crystal, symmetry, case, experiment, method, remark, result
CaAl, Cmcm, -, -, r²SCAN+rVV10, -, formation energy -0.26 eV atom⁻¹
TaSbO4, Pna21, -, TaSbO4 (Pnna): volume 13.37 Å³/atom (diffraction), r²SCAN+rVV10, -, volume per atom 13.3 Å³/atom
Pd2Ga2O7 (103) surface, P2/m, -, -, r²SCAN, perhaps lowered by a distortion, specific surface energy 1.16 J m⁻²
AgNbO3, R3c, -, "AgNbO3 (Pbcm): volume 12.15 Å³/atom (292 K, diffraction)", LAK, -, volume per atom 12.8 Å³/atom
ZnHf2N2S2, R-3m, -, -, HSE, -, theoretical min. direct gap 3.51 eV
LaGa(BO3)2, R-3, temperature: 300, -, r²SCAN, -, lattice contribution to the c-axis thermal conductivity at 300 K from Boltzmann transport theory at the r2SCAN level 3.32 W m⁻¹ K⁻¹
Ge4MoO11, P-1, -, -, r²SCAN, -, crystallographic density Dx 5.98 g/cm³; formation energy ΔEcp relative to the most competing phases 45 meV per atom; crystal binding energy relative to isolated atoms 5.11 eV atom⁻¹
BaAu2S2, I41/amd, "temperature: 600, bands: hse06, carriers: holes, doping: 19", -, perturbation theory (r²SCAN), -, high-frequency dielectric constant used as input to AMSET 6.0
NaGeVO5 (11-1) surface, P2_1/c, -, -, r²SCAN+rVV10, -, specific surface energy 0.83 J m⁻²
CuZnS2, R3m, -, -, r²SCAN, -, crystallographic density Dx 4.41 g/cm³; formation energy ΔEcp relative to the most competing phases 17 meV per atom; crystal binding energy relative to isolated atoms 3.44 eV atom⁻¹; DOS at the Fermi level 0.15 per eV per atom
PdPt4S5, P4_2/mmc, -, -, r²SCAN, -, crystallographic density Dx 9.30 g/cm³; formation energy ΔEcp relative to the most competing phases 1 meV per atom; crystal binding energy relative to isolated atoms 4.69 eV atom⁻¹
Au3Si4P4H, P6_3mc, -, -, r²SCAN, -, crystallographic density Dx 5.65 g/cm³; crystal binding energy relative to isolated atoms 3.92 eV atom⁻¹
Ba2Hg(BO3)2, Aea2, -, -, r²SCAN0, -, formation energy -2.51 eV atom⁻¹
Cr3Tc2C4, R3m, -, -, "a learned potential, Reuss's bound at 300 K, on a structure that the potential relaxed and DFT didn't", -, Reuss bulk modulus at 300 K from a machine-learning interatomic potential 318.8 GPa
PbLuMn2Te8, P3m1, -, -, r²SCAN+rVV10, the magnetic order is undecided, net magnetization 0.00 μB per atom
Cs3Li2ScF8, P-3m1, -, -, r²SCAN, -, formation energy -3.40 eV atom⁻¹
Ti2GaC MAX phase, P63/mmc, (0001) surface, -, r²SCAN, -, specific surface energy 2.27 J m⁻²
Ti3InN, Pm-3m, -, -, GGA-PBEsol, -, K0 169 GPa
NaW3Te3, P6_3/m, -, -, "r²SCAN+rVV10, from the Fermi surface", -, average plasma frequency 1.73 eV
CsBeB3O6, Pna2_1, -, -, r²SCAN, -, "maximum longitudinal piezoelectric stress coefficient 0.22 C m⁻²; d33,max 9.9 pC/N; largest g33 over all crystal orientations 212.6 mV m/N; highest piezoelectric charge constant in shear 18.2 pC/N; hydrostatic charge constant (dh) 2.9 pC/N; maximum electromechanical coupling coefficient k_t² 1.7 %"
BiAsO3, P2_1/c, -, -, r²SCAN+D4, -, crystallographic density Dx 7.29 g/cm³; formation energy ΔEcp relative to the most competing phases -45 meV per atom
BaBi2OF10, P-1, -, -, HSE, -, theoretical Eg 3.08 eV
Li2CaGe2Te4, R-3m, -, -, r²SCAN+rVV10, -, crystallographic density Dx 4.92 g/cm³; formation energy ΔEcp relative to the most competing phases 100 meV per atom; crystal binding energy relative to isolated atoms 3.37 eV atom⁻¹
stannite-type Cu2CdSiTe4, -, -, -, r²SCAN+rVV10, -, rigidity modulus 24 GPa; E 62 GPa